Simulation summary

## CoAsP2 (Immm)
DFT-r2SCAN results
mean atomic volume: 15 A^3/atom

## GaPO4 (C2/m)
DFT-PBE results
mean atomic volume: 10 A^3/atom
expt.: GaPO4 (P3121): volume = 12.60 Å³/atom (173 K, diffraction)